First-principles data

Compound, Space group, System, Method, Remark, Atomic volume [Å³/atom], experimental value
orthorhombic MgZr3N, No. 47, (100) in-plane biaxial strain of -3.6%, LDA, -, 17.3, -
monoclinic CuGaW2O8, No. 15, -, HSE06, -, 10.9, -
Th3P4-type Hf3N4, -, "ε_[110] = -1.5%, uniaxial", HSE06, -, 10.6, unstrained Hf3N4 (I-43d): volume = 10.75 Å³/atom (diffraction)
tetragonal BeAg2SiSe4, No. 82, -, SCAN+rVV10, -, 22.0, -
cubic TaNb6Pd, No. 200, -, r²SCAN+SOC, -, 17.9, -
RbKPdBr4, Pmmm, -, LDA, -, 31.6, -
orthorhombic TaMoAs2, No. 44, -, rSCAN, -, 16.7, -
monoclinic Mo3S2SeTe3, No. 8, under 6 GPa pressure, vdW-DF2, -, 22.3, -
orthorhombic HgCd3Te4, No. 38, -, r2SCAN, -, 35.3, -
AgCuZnPbSe4, I-4, -, HSE06, -, 25.7, -
tetragonal AgAlS2, No. 115, -, SevenNet-l3i5 (machine-learned potential), -, 21.7, AgAlS2 (P3m1): volume = 18.14 Å³/atom (diffraction)
Al5PSb4, I-4, -, PBEsol, -, 27.3, -
EuGe2-type CaSi2, -, -, TPSS, -, 21.5, volume = 22.25 Å³/atom (diffraction)
orthorhombic RuIr3, No. 69, -, HISS, -, 13.6, -
ZrSe2, R-3m, -, optB88-vdW, -, 26.8, -
orthorhombic GeSi5, No. 44, "ε_[010] = -0.75%, uniaxial", GFN1-xTB (tight binding), -, 22.3, -
cubic MnGa, No. 221, -, HISS, -, 17.0, -
rhombohedral Ti3Mo3Au2, No. 155, -, r²SCAN+rVV10, -, 15.9, -
tetragonal BaSrBiF, No. 129, -, r²SCAN+D4, -, 32.7, -
tetragonal Ta2NbVN4, No. 99, -, MACE-MPA-0 (machine-learned potential), not the ground state, 10.4, -
monoclinic ZrSi2, No. 11, -, BEEF-vdW, -, 16.7, ZrSi2 (Cmcm): volume = 16.79 Å³/atom (diffraction)
Li2O, Fm-3m, -1% uniaxial strain along [001], PET-MAD-S 1.6 (machine-learned potential), -, 7.9, unstrained Li2O (Fm-3m): volume = 8.23 Å³/atom (diffraction)
monoclinic Cs2Na3LiSbAs, No. 6, -, PET-OMat-S (machine-learned potential), -, 35.8, -
orthorhombic Cu2S, No. 63, -, PBEsol, -, 15.6, Cu2S (P43212): volume = 15.02 Å³/atom (diffraction)